Simulation summary

Compound & Symmetry & System & Method & Remark & Result & experimental value \\
\hline
In4GaPSb4 & R3m & - & DFT-r2SCAN & without LO-TO splitting & top optical phonon 300 cm⁻¹ & - \\
scandium gallium nitride (ScGaN2) & R-3m & +0.8% uniaxial strain along [11-20] & DFT-PBEsol & - & energy relative to the unstrained cell 0.525 meV/atom; uniaxial stress, positive in tension 2.272 GPa & - \\
intermetallic MgRhZn & Amm2 & +2% biaxial strain in the (100) plane & PET-OMAD-S (machine-learned potential) & - & lowest optical phonon at the zone centre (negative if imaginary) 78.16 cm⁻¹ & - \\
CuAgZnSiTe4 & I-4 & - & PET-OMat-S (machine-learned potential) & - & volume 29.0 Å³ per atom & - \\
titanium carbide (Ti2C) & P42/mnm & on the lattice of Zr2C & DFT-r2SCAN & - & resistivity times mean free path, ρλ (along c) 9.907 10⁻¹⁶ Ω m² & - \\
potassium copper oxide (KCuO) & I4/mmm & +3% biaxial strain in the (001) plane & DFT-r2SCAN & - & volume 20.4 Å³ per atom & unstrained KCuO (I4/mmm): volume 19.82 Å³/atom (diffraction) \\
manganese magnesium selenide (MnMg3Se4) & P-42m & - & N12 & - & largest spin moment on one atom 4.191 μB & - \\
ZnGa3Ge4 & Imm2 & - & vdW-DF2 & doubtful: it includes the strain energy of another functional's geometry & energy of formation 0.44 eV per atom & - \\
barium tungsten sulfide (BaWS4) & I41/amd & - & DFT-PBEsol & - & static permittivity 9.2 & - \\
Ca2PtGaO6 & R-3 & - & DFT-HSE06 & - & density of states within about 0.4 eV of the Fermi level 0.321 states/eV per atom; shear modulus (Hill average) 42.00 GPa; Young's modulus (Hill average) 116.9 GPa; highest zone-centre vibration of the computed cell 764.5 cm⁻¹; Poisson's ratio (Hill average) 0.392; longitudinal speed of sound in a polycrystal 6.029 km/s & - \\
RbKCaSnO4 & P2/m & -3% biaxial strain in the (001) plane & TASK & - & computed smallest direct gap 4.193 eV & - \\
Al3N2P & P3m1 & - & r²SCAN-L & - & volume 13.2 Å³ per atom & - \\
lithium thallium bromide (Li3Tl2Br5) & C2/m & -0.5% biaxial strain in the (001) plane & MACE-MPA-0 (machine-learned potential) & - & energy relative to the unstrained cell 0.160 meV/atom; mean in-plane stress, positive in tension -0.175 GPa & - \\
titanium gallium silicide (TiGaSi) & Cmcm & - & DFT-PBEsol & - & bulk modulus 129 GPa & - \\
Sr2WCO6 & P-1 & - & DFT-HSE06 & doubtful & mean electron mass 0.39 electron masses & - \\
AlB2N3 & P63mc & - & DD-RSH-CAM & - & computed smallest direct gap 7.486 eV & - \\
zirconium niobium carbide (Zr2Nb4C3) & P-3m1 & on the lattice of Ti2Nb4C3 & DFT-r2SCAN & - & density of states within about 0.2 eV of the Fermi level 0.643 states/eV per atom & - \\
Li3Ga & Fm-3m & - & MVS & - & density of states within about 0.2 eV of the Fermi level 0.367 states/eV per atom; mean Fermi velocity 8.822 10⁵ m/s & - \\
copper tin antimonide (CuSnSb) & Pmn21 & - & MS-PBEl & doubtful: it includes the strain energy of another functional's geometry & energy of formation 0.02 eV per atom & - \\
cerium cobalt germanide (CeCoGe3) & I4mm & - & PET-OMat-S (machine-learned potential) & - & lowest optical phonon at the zone centre (negative if imaginary) 96.70 cm⁻¹ & - \\
KCl2F & P4/mmm & - & DD-r²SCANH & - & computed band gap 5.64 eV & - \\
PtNi2Co3 & P4/mmm & - & MACE-MPA-0 (machine-learned potential) & - & energy of formation 0.02 eV per atom & - \\
RbK5P2 & P3m1 & -0.75% biaxial strain in the (0001) plane & DFT (LDA) & - & volume 32.3 Å³ per atom & - \\
intermetallic HfZr2Au & P4/mmm & - & PET-OMat-S (machine-learned potential) & - & energy of formation -0.33 eV per atom & - \\